Simulation summary

Within HSE12, the (100) Cl5Cs2NbSe surface in I4mm, tetragonal (thickness t = 14.6 Å) is found to have an ionization potential (IP) of 7.2 eV.
Within PET-OMAD-S (machine-learned potential), VRh3 in Pm-3m is found to have an atomic volume of 13 Å^3/atom. Measurements on it find a volume of 13.55 Å³/atom (diffraction).
YCoGa intermetallic in P-62m, hexagonal was studied in r2SCAN, where its unit-cell parameter a equals 6.903 Å, its lattice constant c equals 3.780 Å, its theoretical density equals 6.948 g/cm³, its mean nearest-neighbour distance equals 2.653 Å and its shortest interatomic distance equals 2.527 Å.
Au_Pd in Ta3Pd2 intermetallic in I4/mmm, tetragonal (Au doping level: 25%) was studied in HSE06, where its electronic density of states near the Fermi level (within about 0.4 eV) equals 0.533 states/eV per atom.
A (001)-oriented surface of Ti2Ge (titanium germanide) in I4/mmm, tetragonal (thickness t = 14.3 Å) was studied in HSE06, where its theoretical bandgap equals 0.0 eV.
Within WC, V_B^0 (site 3 of 4) in AsB3P2 in Pmm2, orthorhombic (vs. pure elements, 24 atoms/cell) (remark: doubtful: it includes the strain energy of another functional's geometry) is found to have a ΔEf of 2.9 eV.
Within HSE06, V_N^0 in H2KN in P21212, orthorhombic (vs. pure elements, 32 atoms/cell) (remark: doubtful: it includes the strain energy of another functional's geometry) is found to have a ΔEf of 2.8 eV.
A two-dimensional structure of ordered HfS1.5Te0.5 was studied in r2SCAN, where its theoretical largest spacing between adjacent energy levels near the Fermi level equals 0.315 eV and its theoretical highest occupied to lowest unoccupied eigenvalue gap equals 0.315 eV.